Calculated properties

HSE06 gives Ba24Sc23InO60 in Pm a calculated band gap of 4.18 eV.

r2SCAN with spin-orbit coupling predicts that chalcopyrite AlCuSe2 has an overall share of the valence edge's spins on one axis in r2SCAN of 50 %, a spin splitting at the conduction edge in r2SCAN of 0.000 meV, a linear coefficient of the conduction edge's spin splitting in r2SCAN of 0.02 eV Å, a share of Rashba's pattern in the conduction edge's spins in r2SCAN of 0.00 % and a valley splitting of the valence edge in r2SCAN of 0.000 meV.

r2SCAN+U predicts that Ni16TiSi15O48 in P1 has a formation energy of -2.35 eV per atom.

the Wannier-Mott model (on r2SCAN's masses and permittivity) gives Ca3BN3 in P4/mmm (remark: by the Wannier-Mott model) a calculated binding energy of the exciton that the optical gap counts of 0.14 eV.

r2SCAN+U predicts that Ca12Fe3Al4Zr8SbSi4O48 in C2 has a formation energy of -3.31 eV per atom.

r2SCAN+rVV10 predicts that Ag3SmTe3 in R-3, rhombohedral has a bulk modulus of 43 GPa.

r²SCAN gives BiAsO4 in P21/c an energy of the cheapest swap of two unlike atoms of 5.20 eV.

r²SCAN predicts that P4O6 in Fd-3m, cubic (non-spin-polarized) has a volume of 18.6 Å³ per atom. As measured, P4O6 (P21/m) has a volume of 16.60 Å³/atom (diffraction).